Computed values

Crystal  Space group  System  Functional  Remark  Result  lab value
scandium zirconium nitride ScZrN2  P63/mmc  -  DFT-r2SCAN  -  largest atomic moment 0.20 μB; magnetisation 0.00 T; size of the spin polarisation at Fermi level 0.00 %; lead of parallel spins over the best other order -14 meV per magnetic atom  -
Mn-Fe-Co compound Mn2FeCo  F-43m  -  DFT-r2SCAN  -  theoretical band gap 0.00 eV  -
Ag-Au-Cd compound Ag3AuCd  P21/m  -  DFT-r2SCAN  -  net magnetic moment 0.00 μB/atom  -
bismuth scandium sulfide BiSc8S4  I4/m  -  r2SCAN+rVV10  -  formation energy -1.37 eV/atom  -
Fe-Pd compound Fe3Pd13  Amm2  -  DFT-r2SCAN  -  volume 14.6 Å³/atom  -
Hf2BN  Cmcm  -  DFT-PBEsol  -  density 13.12 g/cm³; energy above competing phases 41 meV/atom; states at Fermi level 0.26 per eV per atom  -
Cu2ZnSnSe3S  P1  -  DFT-r2SCAN  -  net magnetic moment 0.00 μB/atom  -
pyrite-type magnesium ditelluride  -  -  DFT-r2SCAN  -  volume 29.6 Å³/atom  volume = 28.89 Å³/atom (diffraction)
zircon-type lutetium orthovanadate  -  neutral point defect v_O  DFT-r2SCAN  -  change of the net moment by a vacancy 0.00 μB  -
Sr4Pd5Zn3  P-6m2  interstitial C  DFT-r2SCAN  -  change of the cell's net moment with one C atom added 0.00 μB  -
lanthanum nickel silicide LaNi2Si  R-3m  -  DFT-r2SCAN  -  density 6.80 g/cm³; energy above competing phases -13 meV/atom; cohesive energy 5.14 eV/atom; states at Fermi level 0.57 per eV per atom  -
lanthanum zinc oxide La2ZnO4  Pnma  -  a learned potential, on slabs that it relaxed and DFT didn't  -  mean surface energy of the equilibrium shape, from slabs that a learned potential relaxed and DFT didn't 0.87 J/m²; share of the equilibrium shape on its main form of face, from slabs that a learned potential relaxed and DFT didn't 46 %; flatness of the equilibrium shape, from slabs that a learned potential relaxed and DFT didn't 1.05; elongation of the equilibrium shape, from slabs that a learned potential relaxed and DFT didn't 1.16; sphericity of the equilibrium shape, from slabs that a learned potential relaxed and DFT didn't 0.877  -
yttrium platinum silicide YPtSi  Pnma  -  DFT-r2SCAN  -  density 9.28 g/cm³; energy above competing phases 8 meV/atom; cohesive energy 6.11 eV/atom; states at Fermi level 0.41 per eV per atom  -
kotulskite (palladium monotelluride)  -  -  r2SCAN+rVV10  -  formation energy -0.35 eV/atom  formation enthalpy = -9 kcal/mol, or -0.195 eV/atom (298 K)
Lu7ScW8O32  C2  -  r2SCAN+U  -  density 9.63 g/cm³; energy above competing phases 15 meV/atom  -
WMo3Se8  P-6m2  Ta on W's site  the study of a defect (r2SCAN+rVV10, against HSE06's band edges)  -  defect's formation energy in mid-gap, under the growth that favours it -0.28 eV  -
sodium yttrium iodide NaYI4  P2/c  (100) surface  DFT-r2SCAN  -  ionization energy 6.94 eV  -
In6PtGe2O9  Fm-3m  -  r2SCAN+rVV10  -  density 7.64 g/cm³; energy above competing phases -25 meV/atom; cohesive energy 4.77 eV/atom  -
orthorhombic calcium manganite  -  -  DFT-r2SCAN  -  elongation of the equilibrium shape 1.004; mean surface energy of the equilibrium shape 1.36 J/m²; formation energy of a 5 nm particle -2.509 eV per atom  -
EuTiO3  Pm-3m  -  DFT-r2SCAN  -  bulk modulus 196 GPa  bulk modulus = 180.9 GPa (cubic perovskite, powder, 300 K, high-pressure x-ray diffraction)
sodium tin selenide Na2SnSe3  P21/c  -  DFT-PBEsol  -  share of the equilibrium shape on its main form of face 38 %; flatness of the equilibrium shape 1.25  -
lead germanide PbGe7  P-43m  -  DFT-r2SCAN  -  shear modulus 43 GPa; Young's modulus 104 GPa  -
Ga2TeS2  I41md  (101) surface  DFT-r2SCAN  may be polar  surface energy 0.53 J/m2  -
Ti3O4F  C2/m  -  DFT-r2SCAN  -  largest atomic moment 0.89 μB; magnetisation 0.00 T; lead of parallel spins over the best other order -43 meV per magnetic atom  -
barium hexafluorogermanate  R-3m  -  DFT-r2SCAN  -  density 4.87 g/cm³; energy above competing phases -123 meV/atom; cohesive energy 4.77 eV/atom  density = 4.56 g/cm³
MnGa3N20O56  P1  (1-10) surface  r2SCAN+rVV10  perhaps lowered by a distortion  surface energy 0.27 J/m2  -
perovskite VCdO3  -  -  r2SCAN+U  -  volume 10.7 Å³/atom  -
GaAl2P3  Cc  -  DFT-r2SCAN  -  formation energy -0.67 eV/atom  -
inverse spinel magnesium indium oxide  Imma  -  DFT-HSE06  -  theoretical least direct gap 2.97 eV  -
bismuth vanadium oxide Bi3VO7  P-1  -  DFT-r2SCAN  -  formation energy -1.77 eV/atom  -
pyrochlore cadmium pyroantimonate  -  (211) surface  DFT-r2SCAN  -  work function 6.96 eV  -
zinc nickel palladium oxide Zn7Ni8PdO16  R-3m  -  r2SCAN+U  -  theoretical band gap 1.66 eV  -